Computed values

With PBE, we obtain for a Bi_Te center (site 3 of 5) in monoclinic ordered W0.5Mo0.5Se0.75Te1.25 (Pm) (1/10 substitution) a density of states within about 0.4 eV of the Fermi level of 0.369 states/eV per atom.

With PBEsol, we obtain for rhombohedral ordered In0.75Ga0.25P (11-20) (R3m) (10.2 Å thick film) a surface energy of 0.68 J/m².

Measurements on WN (P-6m2) find a volume of 10.23 Å³/atom (diffraction). With PBE, we obtain for hexagonal WN (P-6m2) a volume of 10.4 Å³ per atom.

Calculations on Ge substituting for As in Th4AsP3 (Im-3m) (1 in 4) with PBEsol yield a density of states within about 0.4 eV of the Fermi level of 0.689 states/eV per atom.

Calculations on a 2D sheet of monoclinic BiSb3Te6 (Cm) (1L nanosheet) with PBE+D3(BJ) yield an electron affinity of 4.20 eV.

In the lab, Mg (P63/mmc) shows a volume of 23.24 Å³/atom (diffraction). With PET-OMat-S (machine-learned potential), we obtain for α-Mg a volume of 22.7 Å³ per atom.

Experimentally, CuTiSn (P63mc) has a = 4.397, c = 6.017 Å (powder). Calculations on CuTiSn (P63mc) with PBE yield a lattice constant a of 4.420 Å, a lattice constant c of 6.073 Å, a density of 7.439 g/cm³, a mean distance to the nearest neighbour of 2.663 Å and a shortest distance between two atoms of 2.565 Å.

Measurements on the (001) surface of Ni (Fm-3m) find a work function of 5.22 eV ((001) face). Calculations on cubic Ni (001) (Fm-3m) (3.5 Å thick film) with PBEsol yield a work function of 5.13 eV.